Computed values

Be5Zr [P6/mmm, hexagonal]; WC; density of states within about 0.2 eV of the Fermi energy 0.284 states/eV per atom
LaZnGe [P6/mmm, hexagonal]; HSE06 (remark: doubtful: it includes the strain energy of another functional's geometry); E_form -0.56 eV/atom
Cd2HgZnTe4 [P3m1], +2.25% shear strain between [0001] and [11-20]; r²SCAN; strain energy 0.678 meV/atom; σ_shear 0.287 GPa
Y2AlN3 [Immm, orthorhombic]; PET-OMat-S+D3(BJ) (machine-learned potential); maximum zone-centre vibrational frequency of the computational cell 626.8 cm-1
Cu2PbTe3 [Imm2, orthorhombic]; optPBE-vdW; E_form -0.09 eV/atom
BeZnS2 [P3m1, trigonal], [1-100] axis strained by -3%, remaining dimensions unchanged; rSCAN; calculated bandgap 3.29 eV
MgCd3STe3 [R3m]; PBEsol+U; V/N 31.5 Å^3/atom
CdZn2Se3 [P3m1, trigonal], at 3 gigapascals; HSE06; volumetric strain -4.646 %
Nb3Sb [Pm-3n, cubic], at 2 gigapascals; OFR2; V/N 17.9 Å^3/atom; vs measured: Nb3Sb (Pm-3n) at ambient pressure: volume = 18.19 Å³/atom (diffraction)
Sr2GaTaO6 (strontium gallium tantalate) [C2/m, monoclinic]; PET-OMAD-S (machine-learned potential); V/N 12.2 Å^3/atom; vs measured: Sr2GaTaO6 (I4/m): volume = 12.27 Å³/atom (298 K, diffraction)
GaGeP [P3m1, trigonal], under +1.5% shear between [0001] and [11-20]; r²SCAN+D3(BJ); calculated minimum direct band gap 1.196 eV
BeO (beryllia) [I4/m, tetragonal]; PET-MAD-S 1.6 (machine-learned potential); V/N 7.9 Å^3/atom; vs measured: BeO (P63mc): volume = 6.90 Å³/atom (diffraction)
ScC2 [P6/mmm, hexagonal]; AM05; density of states within about 0.2 eV of the Fermi energy 0.338 states/eV per atom; average band velocity magnitude at E_F 6.504 10⁵ m/s
Nb5Mo3 [P4/mmm, tetragonal], at 6 gigapascals; r²SCAN; unit-cell parameter a 3.204 Å; c-axis lattice parameter 12.89 Å; density 9.445 g/cm3; avg. NN distance r_NN 2.750 Å; shortest center-to-vertex distance in the Mo coordination polyhedron 2.740 Å; maximum first-shell bond length around molybdenum 2.778 Å
CaPt3B [P-6m2, hexagonal]; MACE-MPA-0 (machine-learned potential); E_form -0.70 eV/atom
α-strontium metasilicate [C2/c, monoclinic], biaxially strained by +1.2% in the (001) plane; HSE06; calculated minimum direct band gap 6.443 eV
MoSi2-type TaNi2; r²SCAN+rVV10; V/N 12.8 Å^3/atom; vs measured: volume = 13.23 Å³/atom (diffraction)
Li2TiF6 (lithium hexafluorotitanate) [P-31m, trigonal]; vdW-DF2 (remark: without LO-TO splitting); highest Γ-point phonon frequency 568 cm-1
3R-MoSSe [R3m], -1.5% biaxial strain in the (0001) plane; GW (G0W0 from HSE06); calculated minimum direct band gap 2.347 eV
Sc3Pd2Ga3Si [P-62m, hexagonal], keeping the Sc3Pd2Al3Si lattice; TM (remark: doubtful); density of states within about 0.2 eV of the Fermi energy 0.354 states/eV per atom
LaPd4Pt [Cmmm, orthorhombic]; r²SCAN; density 11.40 g/cm3; avg. NN distance r_NN 2.749 Å; unit-cell parameter a 5.349 Å; lattice parameter b 9.255 Å; c-axis lattice parameter 4.471 Å; mean distance d_avg of the 8 nearest atoms from the Pt site 2.687 Å
KCoO2 [P4/nmm], +2% biaxial strain in the (001) plane, other dimensions held; r²SCAN+rVV10 (remark: not the ground state); net magnetization 1.00 Bohr magnetons per atom
NaLi2InP2 [P-3m1]; PBEsol+SOC; hole eff. mass (directional harmonic avg.) 0.717 mₑ
AlCu [P6/mmm, hexagonal]; HSEsol; calculated bandgap 0.00 eV; vs measured: AlCu (C2/m): band gap = 0 eV (metallic, no gap)
ordered Ge0.25Si0.75 [P-6m2, hexagonal]; PET-OMAD-S (machine-learned potential); compression modulus 82 GPa
Pb2ScNbO6 (PSN) [P4/mmm, tetragonal]; optB88-vdW (remark: doubtful: it includes the strain energy of another functional's geometry); E_form -2.53 eV/atom
stannite-type CuMn2InSe4 [I-42m]; r²SCAN; V/N 24.7 Å^3/atom
NbB (niobium monoboride) [P21/m, monoclinic]; r²SCAN; V/N 11.4 Å^3/atom; vs measured: NbB (Cmcm): volume = 11.39 Å³/atom (diffraction)
PtAu [P-3m1]; HSE06; V/N 16.3 Å^3/atom
SrPbTi2SnO8 [Cm]; r²SCAN; calculated bandgap 2.52 eV
TiP-type zirconium monoarsenide [P63/mmc, hexagonal], at 10 gigapascals; r²SCAN; unit-cell parameter a 3.732 Å; c-axis lattice parameter 12.68 Å; density 7.216 g/cm3; avg. NN distance r_NN 2.646 Å; shortest center-to-vertex distance in the Zr coordination polyhedron 2.615 Å; maximum first-shell bond length around zirconium 2.737 Å; vs measured: ZrAs (P63/mmc) at ambient pressure: a = 3.805 Å (powder X-ray diffraction)
GaAlNP [P2221]; PET-OMAD-S (machine-learned potential); E_form -0.53 eV/atom